DFT results

compound & space group & system & theory & remark & result & lab value \\
\hline
Hf1 S4 Sn1 & P-3m1 & under biaxial strain of +1.2% in the (0001) plane & DFT (LDA) & - & strain energy E$_s$ 2.935 meV per atom; mean in-plane stress σ$_∥$ (positive = tensile) 1.965 GPa & - \\
Pb4 S1 Se4 Sn1 & I4mm & - & rev-vdW-DF2 & - & density 7.573 g cm⁻³; mean distance to the closest neighbouring atom 3.017 Å; unit-cell parameter a 4.316 Å; c-axis length 30.50 Å; mean distance between the tin site and the 2 closest atoms 3.016 Å & - \\
As1 Ge1 Se1 & - & nanosheet, in-plane uniaxial ε = +2%, ⊥ shortest lattice translation & DFT-PBE & - & unit-cell parameter a 5.060 Å; cell length b 10.58 Å; mean distance to the closest neighbouring atom 2.426 Å; distance between the outermost atomic planes 3.438 Å; shortest bond length from Ge to its first coordination sphere 2.390 Å; longest Ge bond length in the first coordination shell 2.509 Å & - \\
Sn2STe & C2/m & - & DFT-PBE & - & formation enthalpy -0.31 eV per atom & - \\
ordered Zr$_{0.25}$Ti$_{0.75}$O$_2$ & Cm & - & DFT-r2SCAN & - & calculated lowest direct band-gap energy E$_{dir}$ 3.418 eV & - \\
As1 B3 P2 & I-4m2 & -0.5% [100] uniaxial strain & DFT-PBEsol & - & V/N 12.2 Å³ per atom & - \\
cubic perovskite caesium lead fluoride & - & +0.75% [001] uniaxial strain & PET-MAD-S 1.6 (machine-learned potential) & - & strain energy E$_s$ 0.330 meV per atom; uniaxial stress σ (positive in tension) 0.621 GPa & - \\
W2MoS6 & - & sheet & rVV10 & - & CBM depth below vacuum 4.04 eV & - \\
VSiC2 & P63mc & - & DFT-PBEsol & - & V/N 10.9 Å³ per atom & - \\
Al6 As2 P1 Sb3 & P3m1 & - & DFT-r2SCAN & - & V/N 25.7 Å³ per atom & - \\
C2 O6 Sn1 & C2 & - & DFT-PBEsol & without LO-TO splitting & highest-frequency Γ mode without LO–TO splitting 1125 1/cm & - \\
MoAl5 & P6322 & +1% uniaxial strain along [0001] & DFT-r2SCAN & - & unit-cell parameter a 4.861 Å; c-axis length 8.914 Å; density 4.204 g cm⁻³; mean distance to the closest neighbouring atom 2.753 Å; shortest bond length from Mo to its first coordination sphere 2.750 Å; longest Mo bond length in the first coordination shell 2.806 Å & unstrained MoAl5 (P6322): a = 4.912, c = 8.86 Å (diffraction); unstrained MoAl5 (phase not stated): density = 3.981 g/cm³ (X-ray) \\
rock-salt InN & Fm-3m & - & MS2 & - & V/N 12.5 Å³ per atom & InN (P63mc): volume = 15.39 Å³/atom (diffraction) \\
ordered Zn$_{0.5}$Hg$_{0.5}$Se$_{0.5}$Te$_{0.5}$ & R3m & - & PBE+D3(BJ) & - & formation enthalpy -0.24 eV per atom & - \\
marcasite-type osmium diphosphide & Pnnm & +1% [100] uniaxial strain & DFT-PBEsol & - & calculated band gap 0.73 eV & unstrained OsP2 (Pnnm): band gap = 1.13 eV (powder, 298 K, diffuse reflectance) \\
Hf1 S1 Se1 & P3m1 & - & HSEsol & - & calculated band gap 1.18 eV & - \\